Simulation summary

LaMoO4 (I41/a); r2SCAN meta-GGA; lattice constant a: 5.411 Å; lattice constant c: 11.64 Å; density: 5.822 g/cm³; mean distance to the nearest neighbour: 1.949 Å
elemental nitrogen (P63/mmc), at 1.5 GPa; HSE06+D3; lattice constant a: 3.406 Å; lattice constant c: 7.038 Å; density: 1.316 g/cm³; mean distance to the nearest neighbour: 1.102 Å; shortest distance from N to its first shell of neighbours: 1.102 Å; longest distance from N to its first shell of neighbours: 1.102 Å [expt.: N2 (β, P63/mmc) at ambient pressure: a = 4.05 Å (46 K); N2 (β, hexagonal, P63/mmc) at ambient pressure: density 0.995 g/cm³ (X-ray)]
Cd3STe2 (Imm2); r2SCAN meta-GGA; lattice constant a: 4.486 Å; lattice constant b: 13.46 Å; lattice constant c: 6.291 Å; density: 5.458 g/cm³; mean distance to the nearest neighbour: 2.651 Å
C12H4Cl4S4 (P21/c), at 3 GPa; r2SCAN+D3(BJ); lattice constant a: 3.774 Å; lattice constant b: 13.51 Å; lattice constant c: 11.99 Å; density: 2.276 g/cm³; mean distance to the nearest neighbour: 1.404 Å; shortest distance from C to its first shell of neighbours: 1.078 Å [expt.: C12H4Cl4S4 (P21/c): a = 4.289, b = 13.968, c = 11.991 Å (single crystal, 123.1 K, single-crystal X-ray diffraction, on the paper's own axes)]
Zn3MgO4 (Pmc21); r2SCAN meta-GGA; lattice constant a: 3.251 Å; lattice constant b: 11.24 Å; lattice constant c: 5.191 Å; density: 4.981 g/cm³; mean distance to the nearest neighbour: 1.968 Å; shortest distance from O to its first shell of neighbours: 1.957 Å
W3NbSSe7 (P3m1), at 3 GPa; r2SCAN+D3(BJ); lattice constant a: 3.288 Å; lattice constant c: 24.94 Å; density: 8.741 g/cm³; mean distance to the nearest neighbour: 2.514 Å; shortest distance from Nb to its first shell of neighbours: 2.555 Å; longest distance from Nb to its first shell of neighbours: 2.556 Å
Ga6Ta5 (Cmmm), at 5 GPa; r2SCAN meta-GGA; lattice constant a: 4.401 Å; lattice constant b: 27.73 Å; lattice constant c: 2.832 Å; density: 12.72 g/cm³; mean distance to the nearest neighbour: 2.602 Å; shortest distance from Ga to its first shell of neighbours: 2.392 Å
rhombohedral BiBa2SbO6, -0.5% biaxial strain in the (0001) plane; HSE06 hybrid DFT; lattice constant a: 6.037 Å; lattice constant c: 14.77 Å; density: 7.493 g/cm³; mean distance to the nearest neighbour: 2.176 Å; shortest distance from Ba to its first shell of neighbours: 2.741 Å; longest distance from Ba to its first shell of neighbours: 2.741 Å [expt.: unstrained BiBa2SbO6 (R-3): a = 6.059, c = 14.781 Å (diffraction)]